Calculated properties

Bi3S3O2 (I4/mmm, tetragonal), under uniaxial strain of +3% in the [100] direction, other dimensions fixed
functional: HSE06+D3(BJ)
computed direct gap Eg,dir: 0.661 eV
ΔE vs. the undeformed cell: 8.656 meV/atom
tension-positive uniaxial stress: 4.534 GPa

wurtz-stannite CdCu2SiS4, under uniaxial strain of +1.5% in the [010] direction, other dimensions fixed
functional: M05-2X
computed direct gap Eg,dir: 5.011 eV
experiment: unstrained CdCu2SiS4 (orthorhombic, Pmn21): band gap = 2.45 eV

Tl2ZnSe4 (P-42m, tetragonal)
functional: hybrid DFT (HSE06)
computed direct gap Eg,dir: 0.870 eV
hole effective mass mh* harmonically averaged over directions: 0.227 m_0

BSF (P3m1, trigonal)
functional: DD-PBE0
computed direct gap Eg,dir: 6.688 eV

ScNbO4 (I41/amd), on the lattice of ScVO4
functional: MN15-L
computed direct gap Eg,dir: 4.560 eV
experiment: unstrained ScNbO4 (monoclinic wolframite-type, P2/c): band gap = 4.8 eV (powder, UV-vis diffuse reflectance)

POFCl2 (P21/c), at 2 GPa
functional: GW (G0W0 from HSE06)
computed direct gap Eg,dir: 9.363 eV

InHg2AgS4 (I-42m, tetragonal), uniaxial [001] strain of +2%
functional: hybrid DFT (HSE06)
computed direct gap Eg,dir: 0.928 eV
ΔE vs. the undeformed cell: 0.884 meV/atom
tension-positive uniaxial stress: 0.575 GPa

Ti3La4O12 (R-3, rhombohedral), -1.2% (11-20) biaxial strain
functional: HISS
computed direct gap Eg,dir: 5.207 eV
experiment: unstrained Ti3La4O12 (R-3): band gap = 3.95 eV (powder, diffuse reflectance onset)